Hf2Al (I4/mcm): theory against experiment

Density
- calculated, DFT-PBE: 10.42 g/cm³
- calculated, r²SCAN+rVV10: 10.59 g/cm³
- calculated, DFT-r2SCAN: 10.5 g/cm³
- calculated, DFT-PBEsol: 10.74 g/cm³
- lab: 10.283 g/cm³ (X-ray)

Lattice constant a
- calculated, DFT-PBE: 6.823 Å
- calculated, DFT-PBEsol: 6.748 Å
- calculated, DFT-r2SCAN: 6.804 Å
- lab: 6.785 Å (CuAl2 type)
- lab: 6.776 Å

Lattice constant c
- calculated, DFT-r2SCAN: 5.242 Å
- calculated, DFT-PBE: 5.258 Å
- calculated, DFT-PBEsol: 5.186 Å
- lab: 5.372 Å
- lab: 5.385 Å (CuAl2 type)